Simulation summary

| compound | symmetry | system | expt. | theory | remark | result |
|---|---|---|---|---|---|---|
| BiO<sub>6</sub>Sr<sub>2</sub>Ta | P4/mmm, no. 123 | - | - | PBE | - | formation energy from the elements -2.3 eV per atom |
| GeO<sub>6</sub>SnZn<sub>2</sub> | R3, no. 146 | - | - | PBEsol | - | compression modulus 200 GPa |
| zinc-blende aluminum arsenide | F-43m, no. 216 | - | highest zone-centre phonon 363 cm⁻¹ (zinc blende, Raman) | PBE | without LO-TO splitting | highest-frequency Γ mode without LO–TO splitting 346 cm-1 |
| CaO<sub>6</sub>PbSn<sub>2</sub> | P4/mmm, no. 123 | P = 8 GPa | - | SevenNet-0 (machine-learned potential) | - | atomic volume 13 Å³/atom |
| Cl<sub>8</sub>CuMg<sub>3</sub> | - | 2D sheet, biaxial strain ε<sub>∥</sub> = +1.6% | - | PBE | - | work function Φ 6.9 eV |
| Cd3ZnF8 | - | sheet | - | RPBE | - | conduction band minimum below the vacuum level 4.3 eV |
| FePd | Pm-3m, no. 221 | - | - | r²SCAN+rVV10 | not the ground state | atomic volume 14 Å³/atom |
| cubic CuO<sub>4</sub>Rh<sub>2</sub> | - | +0.75% [110] uniaxial strain | - | PBEsol | doubtful | density of states within about 0.4 eV of the Fermi energy 0.642 states/eV per atom; spin polarization ratio near the Fermi energy -27.49 %; stress along the uniaxial loading direction (positive for tension) 0.514 GPa |
| In<sub>2</sub>Li | P-3m1, no. 164 | - | - | PET-OMAD-S (machine-learned potential) | - | lowest ω<sub>opt</sub>(Γ) (< 0 if imaginary) 45.12 cm-1 |
| C<sub>6</sub>Ta<sub>5</sub>Zr | P-3m1, no. 164 | -1% biaxial strain parallel to (0001) | - | PBE | - | ε<sub>⊥</sub> (normal to the (0001) plane) 0.701 % |
| PtPdSe3S | P21 | +3% uniaxial strain along [010], other dimensions held | - | PBEsol | - | theoretical direct band gap 0.618 eV |
| Ge2SiN4 | I-42d | -3.6% biaxial strain in the (001) plane | - | r2SCAN | - | theoretical E<sub>gap</sub> 3.4 eV |
| bismuth scandate | Pmm2, no. 25 | - | - | PBE+D3(BJ) | - | unit cell dimension a 3.305 Å; unit-cell parameter b 4.051 Å; unit cell dimension c 5.527 Å; mass per unit volume 6.776 g cm⁻³; mean distance to the closest neighbouring atom 2.146 Å |
| geikielite (MgTiO3) | R-3 | - | - | rigid-ion Morse (force field) | - | lowest ω<sub>opt</sub>(Γ) (< 0 if imaginary) 215.1 cm-1 |
| Co<sub>11</sub>Pd | Pmm2, no. 25 | P = 10 GPa | - | MACE-MPA-0 (machine-learned potential) | - | atomic volume 11 Å³/atom |
| Mo<sub>2</sub>Nb | P-3m1, no. 164 | - | - | PBEsol+SOC | doubtful | ⟨v<sub>F</sub>⟩ 7.290 10⁵ m/s |